First-principles data

CuZn$_3$S$_4$ (P$\bar{4}$3m) (uniaxial strain ε = +2% along [111]) was studied in v2-sregTM, where its mean density of states in a window of roughly ±0.2 eV centred on E$_F$ equals 0.634 states/eV per atom. Within r2SCAN, B$_4$NP$_2$As (P3m1) is found to have a heat of formation of -0.15 eV/atom. arsenic telluride (Pnma) was studied in r2SCANh, where its calculated bandgap equals 0.64 eV. Measurements on As2Te3 (amorphous) find an optical gap of 0.82 eV (298 K, Tauc extrapolation, optical absorption). Within LDA, Al$_3$GaMn (Imma) (FM ordering) is found to have a magnetic moment of 0.05 μ_B/atom. SnCo$_4$Sc$_5$ (P4/mmm) was studied in r2SCAN (remark: doubtful: it relaxed to a cell whose proportions differ from the given one's by over 8%), where its magnetic moment equals 0.17 μ_B/atom. D022 vanadium trialuminide was studied in PBEsol, where its ρ$_{calc}$ equals 3.797 g cm⁻³, its mean distance to the closest neighbouring atom equals 2.644 Å, its cell parameter a equals 3.739 Å, its lattice parameter c equals 8.249 Å and its average Al-site bond length (12 nearest neighbors) equals 2.737 Å. Experimentally, it has a = 3.78, c = 8.321 Å (diffraction). SnLi$_7$ (P$\bar{1}$) (in the Li$_7$Al lattice) was studied in r2SCAN, where its Debye temperature (elastic) equals 290.0 K. ordered Mg$_{0.5}$Hg$_{0.5}$SnAs$_2$ (I$\bar{4}$) was studied in PBEsol, where its polycrystalline shear modulus in the Voigt-Reuss-Hill approximation equals 22.03 GPa, its VRH Young's modulus equals 58.05 GPa, its elastic stiffness c11 equals 71.83 GPa, its elastic stiffness c12 equals 44.44 GPa, its elastic stiffness c13 equals 43.42 GPa and its elastic stiffness c33 equals 70.73 GPa. Within PBEsol, Te$_3$MoO$_{12}$ (Pmmm) (in the W$_3$MoO$_{12}$ lattice) is found to have a calculated bandgap of 0.00 eV. Within PBEsol, SnThS$_3$ (P2$_1$/m) is found to have an average volume per atom of 24.1 Å3/atom. Within HSE06, SnNiFe$_2$ (P4/mmm) is found to have a B$_0$ of 131 GPa. Within PBEsol, ordered SrAuP$_{0.5}$As$_{0.5}$ (P$\bar{6}$m2) is found to have an elastic stiffness c44 of 31.64 GPa, a polycrystalline Poisson's ratio ν (Hill average) of 0.256, a longitudinal wave speed c$_L$ in a polycrystal of 3.888 km s⁻¹, a transverse sound velocity v$_t$ of the polycrystalline aggregate of 2.226 km s⁻¹ and a Debye temperature (elastic) of 257.7 K.